At the DFT (r2SCAN) level, rutile TiO2 in P42/mnm (+3% biaxial strain in the (100) plane) shows a volume per atom of 11 A^3/atom. As measured, unstrained TiO2 (P42/mnm) has a volume of 10.40 Å³/atom (diffraction).

At the EAM (force field) level, TaW3 in Ama2 shows a volume per atom of 17 A^3/atom.

According to DFT-PBE, SnSrTiZrO6 in F-43m has a volume per atom of 13 A^3/atom.

According to rev-vdW-DF2, HfTiO4 in Pc (+1.5% uniaxial strain along [001], other dimensions held) has a calculated energy band gap of 3.1 eV. As measured, HfTiO4 (orthorhombic, Pbcn) has an optical gap of 3.42 eV (nanostructure, nanocrystalline sputtered film, allowed indirect transition, optical transmission).

According to GFN1-xTB (tight binding), Ga3P2As in P-4m2 ([100] axis strained uniaxially by +1.5%) has a volume per atom of 23 A^3/atom.

According to CHGNet 0.3.0 (machine-learned potential), 413 MAX phase Ti4AlN3 (biaxially strained by -0.8% in the (0001) plane) has an E(ε) − E(0) of 1.040 meV atom⁻¹ and an average in-plane stress (tensile positive) of -1.896 GPa.

At the rigid-ion Morse (force field) level, ZrGeSi2O8 in C2/m (biaxially strained by +0.8% in the (001) plane) shows an E(ε) − E(0) of 1.783 meV atom⁻¹ and an average in-plane stress (tensile positive) of 3.662 GPa.

At the LAK level, Zn2SnO4 in Pbam (+0.5% biaxial strain in the (001) plane) (remark: doubtful) shows a harmonic average of the effective mass of holes over crystal directions of 2.328 m0.